Simulation summary

| Formula | Space group | Case | Functional | Bulk modulus [GPa] | experimental value |
|---|---|---|---|---|---|
| xenotime-type lutetium phosphate | - | - | PET-OMAD-S (machine-learned potential) | 116 | bulk modulus = 169.3 GPa (Hill average of elastic constants measured by Brillouin scattering) |
| RuWTiC | P63mc | - | PET-OMat-S (machine-learned potential) | 243 | - |
| Nb3MoN4 | P-6m2 | - | PBEsol | 349 | - |
| Cd4SeS3 | Cm | - | PBEsol | 59 | - |
| Ga4Sr | I4/mmm | - | PBEsol | 58 | - |
| Li2KSb | Fm-3m | - | PBEsol | 26 | - |
| Ga2InP3 | I-4m2 | - | PET-OMAD-S (machine-learned potential) | 72 | - |
| Ti2ZrVN4 | P4/mmm | - | PET-OMat-S (machine-learned potential) | 249 | - |
| ZrAlC2 | R-3m | - | SevenNet-0 (machine-learned potential) | 188 | - |
| HgZn3Te4 | P-43m | - | PET-OMAD-S (machine-learned potential) | 48 | - |
| InGaBP3 | P3m1 | - | PBEsol | 87 | - |
| NiRuSi4 | P4/mmm | - | PBEsol | 170 | - |
| AlCuTi | I4mm | - | MACE-MPA-0 (machine-learned potential) | 128 | - |
| VWC2 | P-4m2 | - | PBEsol | 243 | - |
| CuAl2 | Immm | - | PBEsol | 108 | CuAl2 (I4/mcm): bulk modulus = 113.4 GPa (4.2 K, ultrasonic pulse-echo) |
| ZrHf3N4 | P-6m2 | - | SevenNet-0 (machine-learned potential) | 266 | - |
| rock-salt lithium chloride | Fm-3m | - | PBE+D3(BJ) | 37 | bulk modulus = 29.68 GPa (NaCl structure, ultrasonic) |
| gallium arsenide | - | biaxial ε∥ = -4.5%, (001) plane | PBEsol | 87 | unstrained GaAs (F-43m): bulk modulus = 75.5 GPa |
| Al2ScN3 | P-3m1 | - | PBEsol | 240 | - |
| elpasolite ScNaK2F6 | Fm-3m | - | PBEsol | 44 | - |
| rock-salt rubidium hydride | - | - | LDA | 18 | bulk modulus = 10 GPa (powder, high-pressure X-ray diffraction) |
| TiTaRhAl | P4mm | - | PET-MAD-S 1.6 (machine-learned potential) | 162 | - |
| cristobalite-type boron arsenate | - | - | r2SCAN+rVV10 | 59 | bulk modulus = 49 GPa (powder, high-pressure X-ray diffraction) |
| TiNb2N3 | P-6m2 | - | PBEsol | 315 | - |